OFR2 predicts that RuY2Zn (P4/mmm) has a volume of 21 Å³/atom. DFT-PBEsol gives AlInNa2S3Se (P1) a calculated band gap of 2.4 eV. DFT (LDA) predicts that Hg2SSeTe2Zn2 (Fmm2) has a formation energy of -0.4 eV/atom. EAM (force field) predicts that AuPt (P4/nmm) ((2+2) SL) has a volume of 16 Å³/atom. DFT-r2SCAN predicts that Al2PAsO8 (Cmmm) (+3.6% shear strain between [001] and [100]) has an energy relative to the unstrained cell of 8.477 meV/atom and a shear stress of 8.894 GPa. r2SCAN+SOC gives HfMo3CN3 (Amm2) (remark: doubtful: it includes the strain energy of another functional's geometry) a formation energy of -0.6 eV/atom. SOGGA predicts that scheelite-type CaO4W (shear strain of +1.5% between the [001] and [110] directions) has a calculated band gap of 4.0 eV. SevenNet-l3i5 (machine-learned potential) predicts that La2Pt3Si (Pmm2) (remark: without LO-TO splitting) has a highest zone-center phonon of 318 cm-1. DFT-PBEsol gives cubic O3Re (Pm-3m) (P = 12 GPa) a density of states within about 0.2 eV of the Fermi level of 0.200 states/eV per atom, a mean Fermi velocity of 9.359 10⁵ m/s, a Drude plasma energy (mean over directions) of 6.051 eV and a resistivity times mean free path, ρλ (mean over directions) of 12.55 10⁻¹⁶ Ω m². Experiment gives O3Re (Pm-3m) at ambient pressure a plasma energy of 5.5 eV. SG4 gives W3SiGe5 (C2) a formation energy of -0.1 eV/atom. DFT-PBEsol predicts that HfNb3Se6 (R-3) has an elastic constant C13 of 37.22 GPa, an elastic constant C33 of 128.5 GPa, an elastic constant C44 of 48.41 GPa, a Poisson's ratio (Hill average) of 0.217, a longitudinal speed of sound in a polycrystal of 3.996 km/s and a transverse speed of sound in a polycrystal of 2.402 km/s. DFT-PBEsol predicts that Ba2Br2HgO2 (C2/m) (uniaxial strain ε = +2.4% along [001]) has a lowest optical phonon at the zone centre (negative if imaginary) of 59.10 cm⁻¹, a mean electronic relative permittivity of 3.995 and a long-wavelength refractive index (mean over directions) of 1.999. DFT-r2SCAN gives B20 GeRu (P213) a lowest optical phonon at the zone centre (negative if imaginary) of 120.9 cm⁻¹, a mean lattice thermal conductivity at 300 K of 8.777 W/(m K) and a mean lattice thermal conductivity at 300 K with a single isotope of each element of 9.127 W/(m K). DFT-HSE06 predicts that InAlPSb (Pmm2) has a lowest optical phonon at the zone centre (negative if imaginary) of 37.41 cm⁻¹. DFT-r2SCAN predicts that Fe6MoSi4W (I4/mmm) has a formation energy of -0.1 eV/atom. SevenNet-l3i5 (machine-learned potential) gives AuNi3Sn2 (P6/mmm) a lowest optical phonon at the zone centre (negative if imaginary) of 47.84 cm⁻¹. DFT-HSE06 gives AlCdSbSe (R3m) a calculated band gap of 1.2 eV. HSEsol gives Ca2CuIn (P4/mmm) a calculated band gap of 0.0 eV. evGW0@PBEsol gives orthorhombic LaO3Y (Pnma) (biaxial ε_∥ = +2.4%, (001) plane) a calculated smallest direct gap of 7.889 eV. rVV10 gives Br2In (C2/m) (remark: without LO-TO splitting) a highest zone-center phonon of 226 cm-1. DFT-HSE06 gives Ba3La (P4/mmm) (remark: doubtful) a density of states within about 0.2 eV of the Fermi level of 0.903 states/eV per atom. DFT-r2SCAN predicts that Cu7Ga (Fm-3m) (at the lattice parameters of Cu7Si) has an electron-phonon coupling constant λ of 0.179 and an electrons' mean free path at 300 K of 25.57 nm. DD-RSH-CAM predicts that CaN2Ti (I-42d) has a calculated smallest direct gap of 4.331 eV. HLE17 gives ordered Hg0.5Zn0.5Se (P-4m2) (P = 6 GPa) a calculated smallest direct gap of 0.989 eV.